Simulation summary

In experiments on unstrained BaCu2S2 (Pnma), the volume is 19.67 Å³/atom (diffraction). We ran PBE on tetragonal BaCu2S2 ((001) biaxial strain, ε = +3%) and found that its atomic volume is 20.0 A^3/atom.

In the lab, NbC (Fm-3m) at ambient pressure shows a Debye temperature of 761 K (calorimetric, per gram-atom basis, average or preferred value, low-temperature heat capacity). When cubic niobium(IV) carbide (pressure: 4 GPa) is calculated with PET-OMAD-S (machine-learned potential), the longitudinal sound velocity vl (polycrystalline) is 7.675 km/s, the polycrystalline transverse sound velocity is 4.194 km/s and the ΘD (elastic) is 628.6 K.

When BN (hexagonal layered, P63/mmc) is measured, the smallest direct gap is 6.36 eV (film, 300 K, photocurrent excitation spectroscopy). We ran PBEsol on BN in F-43m (+1.5% uniaxial strain along [110]) and found that its calculated minimum direct band gap is 8.517 eV.

We ran PET-OMat-S (machine-learned potential) on Zr2CN in R-3m and found that its ΔEf is -1.42 eV/atom.

Experimentally, unstrained SiC (F-43m) has a volume of 10.35 Å³/atom (diffraction). We ran PET-OMat-S (machine-learned potential) on 3C-carborundum ((110) biaxial strain, ε = +1.5%) and found that its atomic volume is 10.8 A^3/atom.

When Ta2RhAl5 in P4/mmm (same cell size and shape as W2RhAl5) is calculated with PBEsol, the electronic density of states near the Fermi level (within about 0.2 eV) is 0.526 states/eV per atom.

When AlBAs2 in R3m ((0001) biaxial strain, ε = -1.5%) is calculated with PBEsol, the unit cell dimension a is 3.623 Å, the lattice parameter c is 18.72 Å, the volumetric mass density is 4.393 g/cm³, the mean nearest-neighbour distance is 2.169 Å, the shortest B–neighbor distance in the first coordination shell is 2.072 Å and the longest B bond length in the first coordination shell is 2.191 Å.

Measurements on LiCl (Fm-3m) find a volume of 17.00 Å³/atom (diffraction). When rock-salt lithium chloride in Fm-3m is calculated with PBEsol, the atomic volume is 16.2 A^3/atom.